[GGA-PBEsol] tetragonal InGaAl2N4 (P-42m) (remark: without LO-TO splitting): highest Γ-point phonon frequency = 667 cm^-1
[MACE-MPA-0 (machine-learned potential)] tetragonal ordered Nb0.5Ta0.5C (P4/mmm) (remark: without LO-TO splitting): highest Γ-point phonon frequency = 538 cm^-1
[optB88-vdW] tetragonal ordered CdSe0.5Te0.5 (P-4m2), +3% biaxial strain in (001), no Poisson relaxation (remark: without LO-TO splitting): highest Γ-point phonon frequency = 140 cm^-1
[GGA-PBEsol] hexagonal ordered CdS0.5Se0.5 (P-6m2), +2.4% biaxial strain in (0001), no Poisson relaxation (remark: without LO-TO splitting): highest Γ-point phonon frequency = 195 cm^-1
[PET-OMat-S (machine-learned potential)] cubic TiCo (Pm-3m), (001) biaxial strain, ε = -4.5% (remark: without LO-TO splitting): highest Γ-point phonon frequency = 225 cm^-1
[PET-OMat-S (machine-learned potential)] tetragonal ordered Cd0.5Hg0.5Se (P-4m2), (001) biaxial strain, ε = -3% (remark: without LO-TO splitting): highest Γ-point phonon frequency = 167 cm^-1
[PET-OMat-S+D3(BJ) (machine-learned potential)] tetragonal SnO2 (tin dioxide) (P4_2/nmc) (remark: without LO-TO splitting): highest Γ-point phonon frequency = 699 cm^-1 [expt.: SnO2 (rutile, P42/mnm): highest zone-centre phonon = 779.5 cm⁻¹ (powder, 80 K, Raman spectroscopy)]
[r2SCAN meta-GGA] trigonal ordered LiCl0.5Br0.5 (P3m1), (0001) biaxial strain, ε = +2% (remark: without LO-TO splitting): highest Γ-point phonon frequency = 356 cm^-1
[Stillinger-Weber (force field)] rhombohedral CdHgSSe (R3m) (remark: without LO-TO splitting): highest Γ-point phonon frequency = 357 cm^-1
[r2SCAN meta-GGA] hexagonal TiSiO4 (titanium orthosilicate) (P-6m2), +3% [1-100] uniaxial strain (remark: without LO-TO splitting): highest Γ-point phonon frequency = 1204 cm^-1
[PET-OMat-S (machine-learned potential)] Al2PAs (R3m) (remark: without LO-TO splitting): highest Γ-point phonon frequency = 408 cm^-1
[PBE+D3] tetragonal In2GaAlSb4 (P-4m2) (remark: without LO-TO splitting): highest Γ-point phonon frequency = 307 cm^-1
[MACE-MPA-0 (machine-learned potential)] InC (P63/mmc) (remark: without LO-TO splitting): highest Γ-point phonon frequency = 300 cm^-1
[r2SCAN meta-GGA] monoclinic ordered Si0.5Sn0.5 (Cm) (remark: without LO-TO splitting): highest Γ-point phonon frequency = 421 cm^-1
[GGA-PBE] trigonal Ga2AlAs3 (P3m1), (10-10) biaxial strain, ε = -2.4% (remark: without LO-TO splitting): highest Γ-point phonon frequency = 371 cm^-1
[PET-OMAD-S (machine-learned potential)] Sn6C5Ge (Pmm2) (remark: without LO-TO splitting): highest Γ-point phonon frequency = 634 cm^-1
[GGA-PBEsol] alpha-germanium telluride, external pressure of 4.5 GPa (remark: without LO-TO splitting): highest Γ-point phonon frequency = 103 cm^-1 [expt.: GeTe (rhombohedral, R3m) at ambient pressure: highest zone-centre phonon = 123 cm⁻¹ (A1 mode, Raman)]
[PET-OMat-S (machine-learned potential)] Lu3Sc5S (P-62m) (remark: without LO-TO splitting): highest Γ-point phonon frequency = 231 cm^-1
[PET-MAD-S 1.6 (machine-learned potential)] tetragonal KInF4 (potassium tetrafluoroindate) (I-4m2) (remark: without LO-TO splitting): highest Γ-point phonon frequency = 537 cm^-1
[PET-OMat-S (machine-learned potential)] Hf4AlGeC2 (P-6m2) (remark: without LO-TO splitting): highest Γ-point phonon frequency = 585 cm^-1
[MACE-MPA-0 (machine-learned potential)] hexagonal diamond Si (P63/mmc), +3% biaxial strain in the (0001) plane (remark: without LO-TO splitting): highest Γ-point phonon frequency = 400 cm^-1 [expt.: unstrained Si (4-layer polytype, P63/mmc): highest zone-centre phonon = 516 cm⁻¹ (powder, Raman at room temperature)]
[r2SCAN+D3(BJ)] β-GaS (P63/mmc), +3% biaxial strain in the (0001) plane, other dimensions held (remark: without LO-TO splitting): highest Γ-point phonon frequency = 346 cm^-1 [expt.: unstrained GaS (β, P63/mmc): highest zone-centre phonon = 360.7 cm⁻¹ (293 K, A1g, Raman-active modes, Raman scattering)]
[GGA-PBEsol] WC-type tantalum nitride (remark: without LO-TO splitting): highest Γ-point phonon frequency = 554 cm^-1
[rev-vdW-DF2] orthorhombic SrPbAsI (Pmm2) (remark: without LO-TO splitting): highest Γ-point phonon frequency = 175 cm^-1
[GGA-PBEsol] rhombohedral TaVC2 (R-3m) (remark: without LO-TO splitting): highest Γ-point phonon frequency = 718 cm^-1
[PET-OMat-S (machine-learned potential)] cubic TiCo2Hg (Fm-3m), with the lattice vectors of TiCo2Sn (remark: without LO-TO splitting): highest Γ-point phonon frequency = 203 cm^-1
[PET-MAD-S 1.6 (machine-learned potential)] NaCl-type zirconium monoarsenide (remark: without LO-TO splitting): highest Γ-point phonon frequency = 224 cm^-1
[GGA-PBEsol] cubic ordered Ta0.75Nb0.25C (Pm-3m) (remark: without LO-TO splitting): highest Γ-point phonon frequency = 617 cm^-1
[GGA-PBEsol] tetragonal In2GaPSb2 (I-4m2) (remark: without LO-TO splitting): highest Γ-point phonon frequency = 284 cm^-1
[PET-OMat-S (machine-learned potential)] monoclinic PdCo2Ni (P2_1/m) (remark: without LO-TO splitting): highest Γ-point phonon frequency = 277 cm^-1
[MACE-MPA-0 (machine-learned potential)] rhombohedral ordered Sn1.5Ge1.5P4 (R-3m) (remark: without LO-TO splitting): highest Γ-point phonon frequency = 319 cm^-1
[GFN1-xTB (tight binding)] hexagonal LiZnC12 (P6/mmm) (remark: without LO-TO splitting): highest Γ-point phonon frequency = 1431 cm^-1